Computed values

Compound	Symmetry	Case	Functional	Cell volume per atom [Å3/atom]	measured
diamond-cubic Ge	Fd-3m	-	WC	23.0	volume = 22.63 Å³/atom (298 K, diffraction)
Ru2NiAl3	Pmmm	-	r2SCAN+rVV10	12.7	-
4H-silicon carbide	-	started as P63mc (form 2)	MACE-MPA-0 (machine-learned potential)	10.6	SiC (R3m): volume = 10.33 Å³/atom (diffraction)
Zr3Ni5Si8	Pmm2	at 2 GPa	PET-OMat-S (machine-learned potential)	13.8	-
Sn2Ge3Si3	Cm	+0.8% uniaxial strain along [001]	GFN1-xTB (tight binding)	25.0	-
HfTiIr2Si4	Pm	-	PET-MAD-S 1.6 (machine-learned potential)	14.9	-
TaSbO5	I4mm	-	PBEsol	18.5	-
Fe2O3	R-3c	+2% uniaxial strain along [11-20]	rigid-ion Morse (force field)	9.6	unstrained Fe2O3 (R-3c): volume = 10.06 Å³/atom (diffraction)
Cu2InGaS4	I-4	-1% biaxial strain in the (001) plane	MACE-MPA-0+D3(BJ) (machine-learned potential)	19.6	-
SrMg3	P63/mmc	+2.25% biaxial strain in the (0001) plane	PBE	30.9	-
layered lithium niobite	-	at 1.5 GPa	LDA	9.1	LiNbO2 (P63/mmc) at ambient pressure: volume = 9.66 Å³/atom (diffraction)
ordered SnSe0.5Te0.5	C2/m	-	PET-MAD-S 1.6 (machine-learned potential)	29.9	-
B2 HfRu	-	-	RPBE	17.4	volume = 16.77 Å³/atom (diffraction)
Mo6C5	C2/m	-	r2SCAN	10.9	-
Rb2NiTe2	Immm	-	AM05	33.5	-
LaAg2In	Fm-3m	+3% biaxial strain in the (110) plane	PBEsol	23.0	unstrained LaAg2In (Fm-3m): volume = 22.90 Å³/atom (diffraction)
NbZrN2	P-6m2	-	PET-OMat-S (machine-learned potential)	11.7	-
rutile titanium dioxide	-	-1.5% biaxial strain in the (001) plane	PBE	10.5	unstrained TiO2 (P42/mnm): volume = 10.40 Å³/atom (diffraction)
stishovite (silica)	P42/mnm	-	revPBE	8.3	volume = 7.77 Å³/atom (diffraction)
Hf4Ni7Ge6	Im-3m	+4.5% biaxial strain in the (001) plane	PBEsol	14.6	-
In2AlP2Sb	Imm2	-1% biaxial strain in the (001) plane	PBEsol	26.1	-
Na3VO4	I-42m	+0.8% biaxial strain in the (001) plane	SevenNet-l3i5 (machine-learned potential)	15.6	-
cubic strontium stannate	-	-	PBE	13.9	SrSnO3 (Pnma): volume = 13.07 Å³/atom (diffraction)
LaYO3	P3m1	-	PBEsol	14.6	-